UIr2Si2 (P4/nmm) by r²SCAN => cell volume per atom 16.8 A^3/atom; vs measured: volume 16.25 Å³/atom (diffraction)
Ti3Ga2Al (C2/c) by r²SCAN => cell volume per atom 15.8 A^3/atom
Mg2Pt4Cu3 (C2/m) by r²SCAN => cell volume per atom 14.2 A^3/atom
La3SbS5Cl2 (Cc) by r²SCAN+rVV10 => cell volume per atom 25.3 A^3/atom